Relaxed structures from a DFT study of Se on O's site in MoO3 (Pnma)

They can include metastable forms and reference structures, such as a clean host or a free molecule. Learned potentials proposed many of the starting structures, and made any amorphous part.

A periodic cell (Mo32O95Se, charge +3, atomic moments summing to 0.9 μB), relaxed in r2SCAN+rVV10 with forces of up to 0.21 eV/Å left:
128
Lattice="0 7.3568 -7.8071 0 -7.3568 -7.8071 -13.7642 0 0" pbc="T T T"
Mo -5.435 0.92 -13.959
O -3.776 0.92 -13.781
O -5.977 -0.914 -13.651
O -0.881 -0.452 -13.682
Se -13.569 0.918 -13.672
O -7.811 0.919 -13.667
O -9.993 -0.948 -13.549
Mo -8.331 -0.92 -13.365
O -0.904 -2.727 -11.886
O -3.066 2.77 -11.85
O -5.664 -2.758 -11.773
O -3.066 -0.931 -11.849
O -10.662 0.92 -11.755
O -5.646 0.922 -11.775
O -12.807 -0.889 -11.659
O -12.807 2.729 -11.659
O -8.123 -0.919 -11.641
O -8.124 2.758 -11.642
O -10.607 -2.754 -11.536
Mo -1.449 -0.947 -11.534
Mo -1.449 2.787 -11.534
Mo -12.256 -2.766 -11.442
O -0.931 0.92 -11.395
Mo -12.263 0.92 -11.34
Mo -5.446 -2.758 -10.052
Mo -5.443 0.921 -10.053
Mo -5.446 4.599 -10.052
O -1.29 -4.427 -9.893
O -3.781 -2.758 -9.882
O -3.777 0.919 -9.866
O -3.781 4.599 -9.882
O -7.825 -2.761 -9.762
O -5.975 -0.92 -9.753
O -7.773 0.919 -9.768
O -7.825 4.598 -9.762
O -9.995 -4.683 -9.65
O -5.976 -4.596 -9.75
O -12.568 -2.774 -9.724
O -1.291 -1.095 -9.745
O -5.974 2.761 -9.749
O -1.293 2.936 -9.746
O -12.568 4.617 -9.724
O -9.993 -0.848 -9.626
O -12.407 0.919 -9.586
O -9.993 2.685 -9.626
Mo -8.329 -4.608 -9.467
Mo -8.327 -0.914 -9.462
Mo -8.327 2.751 -9.462
Mo -12.255 -6.437 -8.16
O -0.923 -6.437 -8.178
Mo -1.441 -4.567 -8.128
Mo -1.441 6.407 -8.129
O -5.651 -6.439 -7.877
O -12.815 -4.627 -7.876
O -5.653 -2.76 -7.874
O -5.66 0.918 -7.87
O -0.994 0.92 -7.932
O -5.653 4.604 -7.874
O -12.813 6.467 -7.873
O -3.065 -4.581 -7.837
O -10.625 -2.773 -7.751
O -12.802 -0.913 -7.796
O -3.156 -0.943 -7.826
Mo -1.514 -0.924 -7.796
O -12.802 2.753 -7.8
O -3.156 2.782 -7.826
Mo -1.514 2.765 -7.795
O -3.065 6.42 -7.838
O -8.122 -4.606 -7.745
O -0.901 -2.8 -7.688
O -8.103 -0.917 -7.743
O -8.103 2.756 -7.742
O -10.625 4.61 -7.75
O -0.9 4.641 -7.688
O -8.122 6.444 -7.745
O -10.691 -6.435 -7.625
Mo -12.242 0.919 -7.636
Mo -12.264 -2.764 -7.539
O -10.6 0.921 -7.546
Mo -12.264 4.602 -7.538
Mo -5.448 -2.765 -6.15
Mo -5.454 0.92 -6.148
Mo -5.448 4.607 -6.15
O -3.785 -2.769 -5.961
O -3.789 0.92 -5.968
O -3.785 4.609 -5.961
O -0.88 -5.069 -5.875
O -7.776 -2.767 -5.866
O -1.22 -0.845 -5.92
O -12.718 0.922 -5.857
O -7.816 0.919 -5.858
O -1.219 2.688 -5.92
O -7.776 4.605 -5.866
O -5.977 -4.602 -5.849
O -12.461 -2.803 -5.804
O -9.979 -0.994 -5.753
O -5.978 -0.92 -5.845
O -9.979 2.832 -5.753
O -5.979 2.761 -5.85
O -12.46 4.639 -5.804
O -9.993 -4.57 -5.743
Mo -8.33 -4.599 -5.558
Mo -8.317 -0.934 -5.561
Mo -8.317 2.771 -5.562
O -0.904 -2.79 -4.08
O -3.155 -0.935 -4.051
Mo -1.512 -0.919 -4.096
O -10.601 0.918 -4.086
O -3.155 2.773 -4.051
Mo -1.512 2.759 -4.096
O -5.664 -2.763 -3.966
Mo -12.246 0.919 -4.049
O -5.657 0.922 -3.966
O -12.804 -0.907 -3.949
O -0.988 0.92 -3.873
O -12.804 2.746 -3.944
O -8.116 -0.924 -3.837
O -8.115 2.763 -3.838
O -10.607 -2.763 -3.729
Mo -12.256 -2.752 -3.635
Mo -5.442 0.921 -2.244
O -1.288 -1.09 -2.086
O -12.397 0.918 -2.118
O -3.775 0.918 -2.071
O -7.772 0.919 -1.964
O -5.977 -0.921 -1.947
O -9.995 -0.837 -1.842
Mo -8.329 -0.912 -1.659

A periodic cell (Mo32O95Se, charge +6), relaxed in r2SCAN+rVV10 with forces of up to 0.52 eV/Å left:
128
Lattice="0 7.3568 -7.8071 0 -7.3568 -7.8071 -13.7642 0 0" pbc="T T T"
Mo -5.338 0.92 -13.936
O -3.685 0.92 -13.777
O -1.311 -0.925 -13.702
O -7.626 0.919 -13.669
O -5.988 -0.954 -13.643
O -9.904 -0.481 -13.62
Se -10.838 0.918 -13.508
Mo -7.998 -0.944 -13.392
Mo -1.553 -0.99 -11.982
Mo -1.553 2.828 -11.982
O -5.637 -2.76 -11.814
O -3.203 -0.969 -11.829
O -12.906 -0.856 -11.77
O -5.628 0.921 -11.803
O -12.906 2.696 -11.766
O -3.202 2.806 -11.828
O -0.948 -2.772 -11.672
O -8.08 -0.9 -11.699
O -10.896 0.918 -11.661
O -0.888 0.919 -11.718
O -8.08 2.738 -11.701
O -10.699 -2.631 -11.612
Mo -12.341 -2.75 -11.393
Mo -12.693 0.919 -11.239
Mo -5.429 -2.769 -10.075
Mo -5.421 0.92 -10.061
Mo -5.428 4.609 -10.074
O -3.778 -2.771 -9.89
O -3.768 0.919 -9.893
O -3.777 4.61 -9.89
O -1.278 -4.61 -9.796
O -7.788 -2.747 -9.751
O -5.981 -0.922 -9.771
O -1.22 -0.885 -9.828
O -1.22 2.723 -9.829
O -5.98 2.762 -9.768
O -7.788 4.586 -9.752
O -5.973 -4.598 -9.75
O -12.546 -2.759 -9.668
O -7.768 0.92 -9.737
O -12.546 4.603 -9.669
O -9.971 -4.586 -9.638
O -9.936 -0.878 -9.646
O -12.588 0.92 -9.565
O -9.936 2.716 -9.648
Mo -8.314 -4.593 -9.456
Mo -8.287 -0.916 -9.389
Mo -8.287 2.755 -9.389
Mo -12.564 -6.437 -8.165
Mo -1.551 -4.564 -8.076
Mo -1.498 -0.903 -8.094
Mo -1.498 2.744 -8.094
Mo -1.552 6.404 -8.075
O -3.147 -0.89 -7.976
O -3.148 2.729 -7.976
O -10.86 -6.438 -7.885
O -3.201 -4.585 -7.932
O -5.658 0.917 -7.876
O -3.201 6.424 -7.931
O -5.589 -6.438 -7.832
O -0.92 -6.437 -7.78
O -5.624 -2.751 -7.848
O -0.945 -2.75 -7.796
O -12.802 -0.902 -7.776
O -0.906 0.92 -7.78
O -12.804 2.743 -7.778
O -5.624 4.594 -7.848
O -0.945 4.59 -7.796
O -12.905 -4.658 -7.682
O -8.105 -4.609 -7.716
O -8.133 -0.936 -7.666
O -10.65 0.922 -7.674
O -8.132 2.773 -7.666
O -8.105 6.449 -7.716
O -12.905 6.497 -7.684
O -10.701 -2.841 -7.588
Mo -12.297 0.921 -7.55
O -10.701 4.679 -7.588
Mo -12.355 -2.76 -7.462
Mo -12.355 4.6 -7.461
Mo -5.398 0.92 -6.159
Mo -5.317 -2.677 -6.144
Mo -5.317 4.515 -6.144
O -3.663 -2.682 -6.03
O -3.744 0.919 -6.022
O -3.663 4.519 -6.03
O -1.31 -4.594 -5.895
O -7.929 -2.792 -5.852
O -1.252 -0.92 -5.909
O -1.252 2.759 -5.909
O -7.931 4.63 -5.853
O -9.904 -5.04 -5.813
O -5.987 -4.564 -5.84
O -5.966 -0.921 -5.845
O -12.566 0.923 -5.774
O -7.823 0.919 -5.837
O -5.967 2.76 -5.849
O -12.614 -2.758 -5.748
O -10.034 -0.868 -5.658
O -10.034 2.706 -5.66
O -12.614 4.596 -5.747
Mo -7.998 -4.576 -5.586
Mo -8.373 -0.876 -5.53
Mo -8.374 2.714 -5.532
Mo -1.525 -0.895 -4.188
Mo -1.525 2.736 -4.187
O -3.174 -0.889 -4.051
O -3.174 2.729 -4.051
O -5.636 -2.761 -4.006
Mo -12.285 0.921 -3.954
O -5.649 0.922 -3.998
O -0.948 -2.745 -3.867
O -12.784 -0.909 -3.885
O -0.929 0.92 -3.91
O -12.784 2.749 -3.882
O -10.699 -2.885 -3.805
O -8.095 -0.937 -3.826
O -10.649 0.919 -3.761
O -8.096 2.777 -3.828
Mo -12.341 -2.766 -3.586
Mo -5.43 0.92 -2.277
O -3.777 0.92 -2.093
O -1.279 -0.908 -1.988
O -12.757 0.919 -2.046
O -7.801 0.92 -1.954
O -5.973 -0.919 -1.946
O -9.97 -0.932 -1.833
Mo -8.314 -0.925 -1.649

A periodic cell (Mo32O95Se, charge +5, atomic moments summing to 0.9 μB), relaxed in r2SCAN+rVV10 with forces of up to 0.44 eV/Å left:
128
Lattice="0 7.3568 -7.8071 0 -7.3568 -7.8071 -13.7642 0 0" pbc="T T T"
Mo -5.344 0.92 -13.935
O -3.693 0.92 -13.773
O -1.321 -0.917 -13.702
O -7.628 0.92 -13.668
O -5.993 -0.951 -13.642
O -9.903 -0.477 -13.625
Se -10.852 0.92 -13.51
Mo -8.016 -0.942 -13.394
Mo -1.552 -0.985 -11.982
Mo -1.552 2.823 -11.982
O -5.635 -2.758 -11.811
O -3.205 -0.96 -11.819
O -12.93 -0.846 -11.752
O -5.628 0.921 -11.799
O -12.93 2.686 -11.75
O -3.204 2.796 -11.818
O -0.964 -2.764 -11.675
O -8.078 -0.899 -11.699
O -10.89 0.919 -11.679
O -0.901 0.919 -11.707
O -8.078 2.739 -11.7
O -10.697 -2.65 -11.621
Mo -12.345 -2.771 -11.417
Mo -12.697 0.92 -11.23
Mo -5.426 -2.768 -10.071
Mo -5.419 0.921 -10.057
Mo -5.426 4.609 -10.071
O -3.777 -2.769 -9.886
O -3.768 0.92 -9.886
O -3.776 4.609 -9.885
O -1.281 -4.611 -9.798
O -7.783 -2.746 -9.753
O -5.977 -0.922 -9.767
O -1.228 -0.885 -9.825
O -1.228 2.722 -9.825
O -5.976 2.762 -9.764
O -7.782 4.585 -9.754
O -5.968 -4.598 -9.75
O -12.553 -2.744 -9.672
O -9.933 -0.88 -9.653
O -7.766 0.92 -9.739
O -9.933 2.719 -9.654
O -12.552 4.586 -9.671
O -9.969 -4.58 -9.633
O -12.582 0.92 -9.556
Mo -8.315 -4.593 -9.46
Mo -8.287 -0.916 -9.392
Mo -8.287 2.756 -9.392
Mo -12.562 -6.438 -8.17
Mo -1.544 -4.566 -8.079
Mo -1.487 -0.904 -8.09
Mo -1.487 2.744 -8.091
Mo -1.544 6.405 -8.078
O -3.14 -0.89 -7.961
O -3.14 2.729 -7.961
O -10.852 -6.438 -7.87
O -3.198 -4.591 -7.928
O -5.659 0.918 -7.873
O -3.198 6.429 -7.927
O -5.59 -6.437 -7.834
O -0.927 -6.437 -7.784
O -5.625 -2.753 -7.848
O -0.961 -2.754 -7.796
O -0.91 0.92 -7.777
O -5.625 4.596 -7.847
O -0.961 4.593 -7.796
O -12.922 -4.659 -7.701
O -8.096 -4.609 -7.72
O -12.83 -0.917 -7.742
O -8.13 -0.935 -7.667
O -10.633 0.922 -7.67
O -12.832 2.757 -7.742
O -8.129 2.774 -7.668
O -8.095 6.45 -7.72
O -12.922 6.497 -7.702
O -10.693 -2.825 -7.606
O -10.692 4.662 -7.605
Mo -12.351 -2.753 -7.493
Mo -12.282 0.92 -7.541
Mo -12.35 4.591 -7.492
Mo -5.398 0.92 -6.154
Mo -5.32 -2.681 -6.141
Mo -5.321 4.521 -6.141
O -3.668 -2.69 -6.025
O -3.746 0.92 -6.017
O -3.668 4.527 -6.025
O -1.32 -4.602 -5.895
O -7.924 -2.793 -5.854
O -1.254 -0.923 -5.909
O -1.254 2.761 -5.909
O -7.926 4.632 -5.855
O -9.902 -5.041 -5.818
O -5.992 -4.565 -5.839
O -12.608 -2.8 -5.762
O -5.963 -0.922 -5.843
O -12.535 0.922 -5.77
O -7.822 0.919 -5.838
O -5.964 2.761 -5.848
O -12.608 4.637 -5.761
O -10.031 -0.875 -5.66
O -10.031 2.713 -5.661
Mo -8.014 -4.576 -5.588
Mo -8.375 -0.877 -5.532
Mo -8.375 2.716 -5.534
Mo -1.506 -0.896 -4.188
Mo -1.506 2.735 -4.188
O -5.634 -2.763 -4.003
O -3.159 -0.889 -4.042
Mo -12.257 0.92 -3.952
O -5.651 0.922 -3.997
O -3.159 2.729 -4.042
O -0.965 -2.754 -3.869
O -12.811 -0.942 -3.887
O -0.926 0.92 -3.912
O -12.811 2.78 -3.884
O -10.697 -2.867 -3.814
O -8.089 -0.939 -3.826
O -10.62 0.919 -3.753
O -8.091 2.779 -3.828
Mo -12.345 -2.746 -3.61
Mo -5.427 0.921 -2.275
O -3.776 0.92 -2.094
O -1.281 -0.908 -1.99
O -12.744 0.918 -2.05
O -7.8 0.92 -1.958
O -5.968 -0.918 -1.946
O -9.969 -0.938 -1.828
Mo -8.315 -0.925 -1.653

A periodic cell (Mo32O95Se), relaxed in r2SCAN+rVV10 with forces of up to 0.38 eV/Å left:
128
Lattice="0 7.3568 -7.8071 0 -7.3568 -7.8071 -13.7642 0 0" pbc="T T T"
Mo -5.395 0.92 -13.975
O -3.74 0.92 -13.807
O -5.922 -0.923 -13.668
O -1.295 -0.915 -13.741
O -7.751 0.919 -13.664
O -9.897 -0.975 -13.497
O -12.734 0.922 -13.532
Mo -8.236 -0.939 -13.336
Mo -1.499 -0.918 -12.014
Mo -1.498 2.76 -12.014
O -5.606 -2.754 -11.795
O -3.156 -0.924 -11.841
O -5.624 0.922 -11.795
O -3.155 2.764 -11.841
O -0.965 -2.757 -11.717
O -12.907 -0.923 -11.7
O -0.98 0.92 -11.693
O -12.906 2.762 -11.695
O -10.707 -2.751 -11.566
O -8.028 -0.914 -11.614
O -10.717 0.917 -11.624
O -8.028 2.753 -11.614
Mo -12.365 -2.759 -11.402
Mo -12.372 0.919 -11.414
Mo -5.381 -2.745 -10.07
Mo -5.385 0.921 -10.07
Mo -5.381 4.586 -10.071
O -3.725 -2.744 -9.901
O -3.729 0.92 -9.914
O -3.726 4.584 -9.902
O -5.915 -4.591 -9.771
O -1.304 -4.576 -9.841
O -7.72 -2.737 -9.777
O -5.917 -0.911 -9.758
O -1.262 -0.919 -9.837
O -5.917 2.752 -9.753
O -1.263 2.759 -9.837
O -7.721 4.575 -9.777
O -9.892 -4.535 -9.665
O -12.594 -2.759 -9.677
O -12.562 0.917 -9.679
O -7.765 0.919 -9.749
O -12.595 4.607 -9.677
O -9.947 -0.931 -9.627
O -9.947 2.77 -9.625
Mo -8.233 -4.572 -9.481
Mo -8.292 -0.916 -9.452
Mo -8.292 2.755 -9.451
Mo -1.533 -4.574 -8.118
Mo -1.492 -0.906 -8.114
Mo -1.492 2.747 -8.114
Mo -1.534 6.415 -8.118
O -3.15 -0.888 -7.951
O -3.15 2.727 -7.95
O -5.623 -6.44 -7.893
O -3.191 -4.563 -7.942
O -5.615 -2.751 -7.893
O -5.622 0.917 -7.892
O -5.615 4.595 -7.893
O -3.192 6.402 -7.943
O -1.059 -6.436 -7.828
O -13.003 -4.57 -7.805
O -0.993 -2.74 -7.798
O -12.883 -0.921 -7.802
O -0.935 0.921 -7.804
O -12.883 2.761 -7.808
O -0.993 4.581 -7.798
O -13 6.41 -7.801
Se -10.394 -6.436 -7.66
O -8.032 -4.569 -7.747
O -10.728 -2.816 -7.67
O -8.073 -0.928 -7.724
O -10.684 0.922 -7.67
O -8.073 2.769 -7.724
O -10.727 4.652 -7.671
O -8.033 6.408 -7.748
Mo -12.557 -6.436 -7.461
Mo -12.385 -2.767 -7.494
Mo -12.342 0.921 -7.502
Mo -12.385 4.606 -7.493
Mo -5.388 -2.747 -6.168
Mo -5.391 0.92 -6.167
Mo -5.388 4.588 -6.169
O -3.732 -2.741 -6
O -3.736 0.919 -6.001
O -3.733 4.581 -6
O -5.923 -4.593 -5.866
O -1.294 -4.602 -5.933
O -7.731 -2.747 -5.853
O -5.924 -0.915 -5.857
O -1.258 -0.908 -5.937
O -7.769 0.919 -5.87
O -1.258 2.749 -5.936
O -5.925 2.755 -5.863
O -7.73 4.587 -5.853
O -12.595 -2.76 -5.765
O -12.558 0.924 -5.775
O -12.594 4.595 -5.764
O -9.897 -4.541 -5.691
O -9.955 -0.928 -5.703
O -9.955 2.769 -5.705
Mo -8.296 -0.916 -5.559
Mo -8.296 2.754 -5.561
Mo -8.236 -4.579 -5.529
Mo -1.491 -0.918 -4.214
Mo -1.49 2.76 -4.214
O -3.149 -0.917 -4.055
O -3.149 2.757 -4.054
O -5.607 -2.77 -3.988
O -5.619 0.922 -3.991
O -0.965 -2.757 -3.91
O -12.903 -0.92 -3.901
O -0.966 0.92 -3.899
O -12.903 2.76 -3.896
O -10.707 -2.762 -3.758
O -8.039 -0.918 -3.838
O -8.039 2.758 -3.84
O -10.713 0.919 -3.688
Mo -12.365 -2.758 -3.594
Mo -12.38 0.92 -3.578
Mo -5.393 0.92 -2.266
O -3.737 0.919 -2.095
O -5.915 -0.926 -1.969
O -1.304 -0.94 -2.033
O -7.739 0.919 -1.957
O -9.893 -0.984 -1.858
O -12.667 0.918 -1.868
Mo -8.234 -0.946 -1.675

A periodic cell (Mo32O95Se, charge +2), relaxed in r2SCAN+rVV10 with forces of up to 0.28 eV/Å left:
128
Lattice="0 7.3568 -7.8071 0 -7.3568 -7.8071 -13.7642 0 0" pbc="T T T"
Mo -5.394 0.869 -13.983
O -3.744 0.976 -13.785
O -5.865 -0.959 -13.688
O -1.27 -0.888 -13.743
O -7.642 0.853 -13.697
O -12.562 1.013 -13.586
O -9.891 -0.909 -13.544
Mo -8.231 -0.974 -13.352
Mo -1.475 -0.91 -12.009
Mo -1.469 2.779 -12.004
O -5.582 -2.758 -11.814
O -3.129 -0.907 -11.841
O -5.635 0.92 -11.807
O -3.121 2.774 -11.82
O -0.939 -2.745 -11.708
O -12.888 -0.888 -11.701
O -0.918 0.935 -11.715
O -8.272 2.72 -11.745
O -12.887 2.767 -11.655
O -8.047 -0.93 -11.631
O -10.69 -2.708 -11.547
O -10.721 0.929 -11.547
Mo -12.344 -2.732 -11.372
Mo -12.372 0.931 -11.313
Mo -5.373 -2.743 -10.088
Mo -5.412 0.923 -10.079
Mo -5.421 4.583 -10.091
O -3.721 -2.731 -9.896
O -3.76 0.955 -9.909
O -3.766 4.567 -9.949
O -5.901 -4.597 -9.805
O -1.305 -4.554 -9.816
O -7.725 -2.733 -9.805
O -5.928 -0.913 -9.768
O -1.255 -0.884 -9.825
O -7.802 0.927 -9.779
O -6.004 2.753 -9.791
O -1.235 2.764 -9.819
O -7.822 4.581 -9.798
O -9.875 -4.563 -9.749
Mo -8.211 -4.561 -9.563
O -12.576 -2.716 -9.65
O -9.962 -0.936 -9.617
O -12.553 0.919 -9.598
O -9.98 2.754 -9.603
O -12.54 4.626 -9.643
Mo -8.308 -0.909 -9.459
Mo -8.325 2.757 -9.432
Mo -1.553 -4.527 -8.102
Mo -1.504 -0.874 -8.104
Mo -1.481 2.75 -8.099
Mo -1.539 6.393 -8.094
O -5.598 -6.439 -7.898
O -3.208 -4.573 -7.939
O -5.645 -2.784 -7.891
O -3.16 -0.862 -7.949
O -5.658 0.908 -7.898
O -3.137 2.732 -7.949
O -5.613 4.557 -7.908
O -3.196 6.401 -7.948
O -0.978 -6.426 -7.831
O -8.013 -4.601 -7.818
O -13.039 -4.542 -7.797
O -1.015 -2.713 -7.782
O -12.86 -0.906 -7.755
O -0.92 0.935 -7.779
O -12.855 2.771 -7.771
O -0.967 4.593 -7.775
O -12.938 6.444 -7.751
O -7.995 6.419 -7.767
O -8.085 -0.939 -7.732
O -8.098 2.756 -7.716
Se -10.301 -6.159 -7.555
O -10.735 -2.89 -7.619
O -10.669 0.934 -7.604
O -10.691 4.643 -7.633
Mo -12.683 -6.41 -7.472
Mo -12.391 -2.741 -7.46
Mo -12.347 4.594 -7.462
Mo -12.325 0.932 -7.433
Mo -5.425 -2.75 -6.167
Mo -5.409 0.897 -6.176
Mo -5.357 4.543 -6.186
O -9.895 -5.207 -6.068
O -3.775 -2.78 -5.995
O -3.755 0.888 -6.023
O -3.703 4.534 -6.029
O -6.088 -4.612 -5.857
O -1.28 -4.591 -5.93
O -7.906 -2.814 -5.894
O -5.982 -0.951 -5.871
O -1.235 -0.878 -5.919
O -7.814 0.901 -5.871
O -5.93 2.728 -5.868
O -1.224 2.747 -5.917
O -7.735 4.575 -5.879
O -12.608 -2.754 -5.735
O -10.015 -0.915 -5.733
O -12.561 0.942 -5.712
O -9.97 2.788 -5.678
O -12.573 4.597 -5.738
Mo -8.159 -4.659 -5.635
Mo -8.361 -0.923 -5.578
Mo -8.312 2.741 -5.577
Mo -1.459 -0.898 -4.196
Mo -1.465 2.759 -4.196
O -3.122 2.737 -4.052
O -5.687 -2.789 -4.011
O -3.116 -0.905 -4.041
O -5.62 0.887 -4.01
O -0.923 -2.74 -3.893
O -8.121 -0.951 -3.856
O -8.001 2.756 -3.865
O -10.684 -2.795 -3.779
O -12.849 -0.892 -3.84
O -10.663 0.925 -3.789
O -0.908 0.932 -3.839
O -12.852 2.76 -3.821
Mo -12.34 -2.75 -3.563
Mo -12.306 0.935 -3.542
Mo -5.389 0.91 -2.287
O -3.735 0.901 -2.108
O -5.939 -0.94 -1.977
O -1.272 -0.935 -1.999
O -7.718 0.914 -2.001
O -12.39 0.921 -1.767
Mo -8.269 -0.914 -1.674
O -9.942 -0.765 -1.744

A periodic cell (Mo32O95Se, charge +4), relaxed in r2SCAN+rVV10 with forces of up to 0.31 eV/Å left:
128
Lattice="0 7.3568 -7.8071 0 -7.3568 -7.8071 -13.7642 0 0" pbc="T T T"
O -9.829 -0.483 -14.117
Mo -5.393 0.971 -13.963
O -1.244 -0.932 -13.776
O -3.74 0.896 -13.795
O -12.522 0.879 -13.668
O -7.656 0.958 -13.694
O -6.062 -0.919 -13.608
Mo -8.113 -0.902 -13.413
Mo -1.44 -0.941 -12.029
Mo -1.443 2.747 -12.033
O -3.092 -0.914 -11.854
O -3.095 2.737 -11.867
O -5.667 -2.738 -11.815
O -5.651 0.957 -11.794
O -0.911 -2.776 -11.714
O -12.862 -0.936 -11.711
O -8.332 -0.85 -11.74
O -0.877 0.903 -11.748
O -12.838 2.732 -11.719
O -10.664 -2.732 -11.59
O -10.687 0.868 -11.621
O -8.155 2.757 -11.626
Mo -12.32 -2.769 -11.387
Mo -12.334 0.897 -11.355
Mo -5.396 -2.708 -10.087
Mo -5.433 0.935 -10.064
Mo -5.383 4.566 -10.071
O -3.745 -2.673 -9.955
O -3.784 0.92 -9.894
O -3.733 4.555 -9.937
O -5.896 -4.553 -9.766
O -1.269 -4.61 -9.781
O -7.83 -2.717 -9.815
O -6.012 -0.895 -9.802
O -1.213 -0.931 -9.843
O -7.821 0.917 -9.758
O -1.23 2.719 -9.847
O -7.935 4.627 -9.774
O -12.517 -2.78 -9.657
O -5.998 2.782 -9.743
O -12.561 4.569 -9.663
O -9.994 -0.901 -9.574
O -12.496 0.899 -9.639
O -10.02 2.695 -9.594
O -9.911 -4.797 -9.479
Mo -8.238 -4.556 -9.462
Mo -8.343 -0.908 -9.389
Mo -8.369 2.721 -9.433
Mo -1.594 -4.522 -8.083
Mo -1.458 -0.918 -8.122
Mo -1.476 2.704 -8.126
Mo -1.579 6.322 -8.089
O -3.25 -4.491 -7.983
O -3.113 -0.923 -7.974
O -3.131 2.721 -7.97
O -3.235 6.329 -7.975
O -5.604 -6.458 -7.877
O -5.634 -2.687 -7.898
O -5.693 0.911 -7.889
O -5.645 4.638 -7.88
O -0.977 -6.454 -7.811
O -12.713 -4.65 -7.794
O -7.928 -4.523 -7.761
O -0.916 -2.779 -7.796
O -12.83 -0.93 -7.795
O -0.912 0.896 -7.801
O -12.853 2.722 -7.799
O -0.952 4.557 -7.797
O -12.835 6.405 -7.802
O -7.774 6.403 -7.805
Se -10.123 -6.692 -7.671
O -8.113 -0.924 -7.678
O -8.127 2.772 -7.712
O -10.659 4.578 -7.661
O -10.617 -2.752 -7.645
O -10.64 0.913 -7.604
Mo -12.802 -6.467 -7.542
Mo -12.275 -2.727 -7.495
Mo -12.297 0.899 -7.456
Mo -12.319 4.522 -7.494
Mo -5.399 -2.699 -6.173
Mo -5.421 0.916 -6.171
Mo -5.398 4.56 -6.152
O -1.238 -4.632 -5.976
O -3.749 -2.692 -6.002
O -3.768 0.907 -6.043
O -3.749 4.574 -6.002
O -9.888 -4.782 -5.875
O -5.925 -4.558 -5.871
O -1.227 -0.929 -5.938
O -1.239 2.723 -5.935
O -5.982 2.774 -5.872
O -7.906 4.641 -5.869
O -12.523 -2.778 -5.78
O -7.814 -2.735 -5.807
O -5.988 -0.898 -5.811
O -7.835 0.912 -5.824
O -12.55 4.565 -5.778
O -10.019 -0.928 -5.728
O -12.546 0.9 -5.737
O -10.021 2.727 -5.679
Mo -8.244 -4.578 -5.541
Mo -8.378 -0.912 -5.516
Mo -8.369 2.727 -5.545
Mo -1.447 -0.927 -4.217
Mo -1.449 2.735 -4.213
O -5.65 -2.77 -3.979
O -3.101 -0.913 -4.041
O -5.606 0.961 -3.992
O -3.104 2.737 -4.032
O -0.915 -2.783 -3.915
O -12.864 -0.938 -3.871
O -0.905 0.903 -3.869
O -12.842 2.733 -3.862
O -8.26 -0.882 -3.751
O -8.108 2.78 -3.827
O -10.661 -2.742 -3.723
O -10.673 0.866 -3.748
Mo -12.324 -2.782 -3.578
Mo -12.326 0.896 -3.578
Mo -5.388 0.969 -2.273
O -3.739 0.896 -2.076
O -1.275 -0.954 -1.984
O -6.013 -0.923 -2.016
O -7.658 0.959 -1.952
O -12.504 0.884 -1.814
Mo -8.09 -0.912 -1.677
O -9.882 -0.397 -1.307
